Calculated properties

Formula & Space group & System & Method & Remark & Calculated band-gap energy [eV] & measured \\
\hline
rhombohedral In3GaSe3S & No. 160 & - & PBE0 & - & 1.88 & - \\
orthorhombic TiPt4Al & No. 65 & (001) plane strained biaxially by +1% & r2SCAN & - & 0.00 & - \\
monoclinic MnCoAs4 & No. 10 & - & HSE06 & - & 0.00 & - \\
tetragonal Ba2OTe & No. 129 & - & CAM-B3LYP & - & 5.39 & optical gap 2.93 eV (for light polarised perpendicular to c, at an unstated temperature, by optical absorption, on a thin flake of a single crystal) \\
orthorhombic InAl3PAs3 & No. 25 & at p = 2 GPa & evGW@r²SCAN & - & 2.08 & - \\
orthorhombic ZrMn2B4 & No. 44 & - & PBEsol+DMFT & - & 0.00 & - \\
tetragonal MnRe3Ga4Si4 & No. 107 & - & r2SCAN & - & 0.23 & - \\
Mg2Sc2MoWO8 & C2/m & +1.5% uniaxial strain along [010] & r²SCAN+D3(BJ)-ATM & not the ground state & 0.91 & - \\
Mg2Cd3O5 & I4/mmm & on the lattice of Mg2Zn3O5 & mBEEF & - & 1.03 & - \\
orthorhombic AuSi & No. 71 & constrained to the CuSi lattice & HSEsol & - & 0.00 & - \\
Bi2In2S3O3 & P1 & - & DD-r²SCANH & - & 2.33 & - \\
Hf2CrMn3 & R-3m & -1.5% uniaxial strain along [1-100] & PBEsol+DMFT & - & 0.00 & - \\
MnP-type PtGe & - & (100) plane strained biaxially by +0.75% & vdW-DF2 & - & 0.00 & unstrained PtGe (B31, Pnma): band gap 0 eV (a metal, no gap) \\
tetragonal Li2NaTaS4 & No. 111 & (001) plane strained biaxially by +3% & PBEsol & - & 3.13 & - \\
trigonal NbSi3C4 & No. 156 & - & GFN1-xTB (tight binding) & - & 0.00 & - \\
orthorhombic Pb3SnSe4 & No. 65 & - & HSE06 & - & 0.32 & - \\